[r2SCAN] rock-salt CaSe (space group Fm-3m): volume per atom = 26 Å3/atom
[PBEsol] PdPtMn2 (space group Pmmm), uniaxial strain ∥ [100]: +3.6%: volume per atom = 14 Å3/atom
[MACE-MPA-0 (machine-learned potential)] Hf3P2S3 (space group P-62m): volume per atom = 19 Å3/atom
[rev-vdW-DF2] Sn2Ge3Si3 (space group P3m1): volume per atom = 25 Å3/atom
[PET-OMat-S (machine-learned potential)] In2Cu2SSe3 (space group C2): volume per atom = 24 Å3/atom
[LDA] fcc Ni: volume per atom = 10 Å3/atom [experimental value: volume 10.94 Å³/atom (293 K, diffraction)]
[GFN1-xTB (tight binding)] Si7C4Ge3 (space group R3m), at 6 GPa: volume per atom = 15 Å3/atom
[PBE+D3] Rb2IBr (space group P4/mmm): volume per atom = 41 Å3/atom
[PET-OMAD-S+D3(BJ) (machine-learned potential)] In2SeS (space group P-6m2): volume per atom = 26 Å3/atom
[PET-OMat-S (machine-learned potential)] WNbN2Br2 (space group P-6m2): volume per atom = 16 Å3/atom
[WC] trigonal Te (space group P3221): volume per atom = 32 Å3/atom [experimental value: volume 33.99 Å³/atom (diffraction)]
[PBEsol] SnWO5 (space group I4mm): volume per atom = 19 Å3/atom
[PET-OMat-S (machine-learned potential)] K5Cl3Br2 (space group Immm): volume per atom = 35 Å3/atom
[MACE-MPA-0 (machine-learned potential)] Pd4SiGe3 (space group I4mm): volume per atom = 15 Å3/atom
[optB88-vdW] HfAlLuO5 (space group Amm2), 2 GPa: volume per atom = 13 Å3/atom
[PET-OMat-S (machine-learned potential)] Nb2ZrPb3O9 (space group Cmmm): volume per atom = 14 Å3/atom
[PET-MAD-S 1.6 (machine-learned potential)] α-Ga2O3: volume per atom = 10 Å3/atom [experimental value: Ga2O3 (C2/m): volume 10.44 Å³/atom (273 K, diffraction)]
[SevenNet-0 (machine-learned potential)] V4BaCs2O12 (space group P4/mmm): volume per atom = 21 Å3/atom
[PBE] WVO4 (space group Pmma), +1% uniaxial strain along [100]: volume per atom = 18 Å3/atom
[PET-OMAD-S (machine-learned potential)] ScN (space group P63/mmc), initialized in the NiAs-type phase: volume per atom = 12 Å3/atom [experimental value: ScN (Fm-3m): volume 11.39 Å³/atom (diffraction)]
[SevenNet-0+D3(BJ) (machine-learned potential)] ScGaAlInO6 (space group R3), -0.75% uniaxial strain along [0001]: volume per atom = 11 Å3/atom
[modified Tersoff (force field)] hexagonal diamond Si (space group P63/mmc), (0001) in-plane biaxial strain of -2.25%: volume per atom = 19 Å3/atom [experimental value: unstrained Si (Fd-3m): volume 20.02 Å³/atom (298 K, diffraction)]
[LDA] 2H delafossite InCuO2: volume per atom = 13 Å3/atom [experimental value: InCuO2 (R-3m): volume 13.60 Å³/atom (diffraction)]
[MS2] CaCd2 (space group I4/mmm): volume per atom = 25 Å3/atom